At the HSEsol level, Sr₅O₄(O₂) (C2/m) shows a theoretical direct gap Eg^dir of 4.69 eV, a density of 5.07 g/cc and a ΔE vs. competing phases of 34 meV per atom. At the HSE06 hybrid DFT level, BaCu₂TiS₄ (Pbcm) shows a theoretical direct gap Eg^dir of 2.41 eV and a theoretical SOC-corrected band gap of 2.40 eV. According to HSE06 hybrid DFT, Sm₂Te₃O₁₂ (P3̄m1) (remark: 4f levels left out) has a theoretical direct gap Eg^dir of 4.25 eV. At the HSE06 hybrid DFT level, Mg2BeAsBrCl2 (P-3m1) shows a theoretical direct gap Eg^dir of 2.51 eV. According to r2SCAN+U, GeMoO₅ (C2/c) has a theoretical direct gap Eg^dir of 2.30 eV. At the HSE06 hybrid DFT level, ordered W₀.₅Mo₀.₅PN (Pmc2₁) shows a theoretical direct gap Eg^dir of 1.82 eV, a theoretical SOC-corrected band gap of 1.41 eV, a density of 8.47 g/cc and a ΔE vs. competing phases of 43 meV per atom. At the HSE06 hybrid DFT level, KBiZn₂Se₄ (P3̄m1) shows a theoretical direct gap Eg^dir of 2.34 eV, a theoretical SOC-corrected band gap of 1.43 eV, a density of 5.35 g/cc and a ΔE vs. competing phases of 69 meV per atom. At the HSE06 hybrid DFT level, GeSCl2 (Pna21) shows a theoretical direct gap Eg^dir of 4.87 eV and a density of 2.02 g/cc. According to HSE06 hybrid DFT, PbGe12Si11O48 (P1) has a theoretical direct gap Eg^dir of 4.49 eV and a theoretical SOC-corrected band gap of 4.51 eV. At the HSE06 hybrid DFT level, NdNb3O9 (Pna21) (remark: 4f levels left out) shows a theoretical direct gap Eg^dir of 3.64 eV. At the HSE06 hybrid DFT level, CaBe₂Sb₂ (P3̄m1) shows a theoretical direct gap Eg^dir of 1.61 eV and a theoretical SOC-corrected band gap of 0.50 eV. According to HSE06 hybrid DFT, K₂GeSe₃ (P2₁/c) has a theoretical direct gap Eg^dir of 2.67 eV. According to HSE06 hybrid DFT, Dy4TeSe5 (Fdd2) (remark: 4f levels left out) has a theoretical direct gap Eg^dir of 1.71 eV and a theoretical SOC-corrected band gap of 1.55 eV. At the r2SCANh level, GaTaO4 (I41md) shows a theoretical direct gap Eg^dir of 3.84 eV, a density of 8.09 g/cc and a ΔE vs. competing phases of 40 meV per atom. At the r2SCAN+U+rVV10 level, KMoReO₇ (Cmc2₁) shows a theoretical direct gap Eg^dir of 1.95 eV. At the HSE06 hybrid DFT level, silver orthothiophosphate (Pmn2₁) shows a theoretical direct gap Eg^dir of 2.21 eV, a theoretical SOC-corrected band gap of 2.20 eV, a density of 4.56 g/cc and a ΔE vs. competing phases of -30 meV per atom. In experiments on it, the band gap is 2.43 eV (powder, diffuse reflectance) and the optical gap is 2.43 eV (at room temperature, by diffuse reflectance).